Task: estimate the HSEsol result for orthorhombic hafnium platinum silicide (HfPtSi) (Pnma) (+1.5% biaxial strain in the (001) plane, other dimensions held).
Answer: computed band gap 0.00 eV

Task: estimate the PBE0@PBE result for orthorhombic ZnGeN2 (Pna21).
Answer: computed band gap 3.86 eV
Measurements on it find a band gap of 3.3 eV (orthorhombic, direct).

Task: estimate the PBEsol result for TaNbAsP (Pmm2) (+1.5% biaxial strain in the (001) plane).
Answer: computed band gap 0.00 eV

Q: What does HSE06@PBE give for hexagonal cadmium sulfide (CdS) (P6$_{3}$mc)?
A: The computed band gap is 1.94 eV.
When CdS (wurtzite, zincblende) is measured, the band gap is 2.42 eV (300 K, direct).

Q: What does PBEsol give for cubic SnTiO$_{3}$?
A: The computed band gap is 0.99 eV.
When SnTiO3 (R-3) is measured, the band gap is 1.82 eV (powder, diffuse reflectance).

Q: What does PBE give for rhombohedral ordered Cd$_{0.6}$Hg$_{0.4}$Te (R3m) (at 0.5 GPa)?
A: The computed band gap is 0.00 eV.

Task: estimate the PBEsol result for tetragonal niobium phosphide (NbP) (I4$_{1}$md) (+0.8% biaxial strain in the (001) plane).
Answer: computed band gap 0.00 eV
In the lab, unstrained NbP (non-centrosymmetric tetragonal, I41md) shows a band gap of 0 eV (metallic, no gap).

Task: estimate the HSEsol result for Zn2NiO3 (P-3m1).
Answer: computed band gap 2.70 eV